DFT (PBEsol) run on SiC (space group C2/m), -2.4% uniaxial strain along [100] (remark: without LO-TO splitting) finished: highest optical phonon frequency at Γ = 1010 cm-1; vs experiment: unstrained SiC (3-layer polytype, F-43m): highest zone-centre phonon = 795 cm⁻¹ (Raman)
r²SCAN+SOC run on Pt1 Sr4 (space group P2/m) finished: N(E) within ~0.4 eV of EF = 0.761 states/eV per atom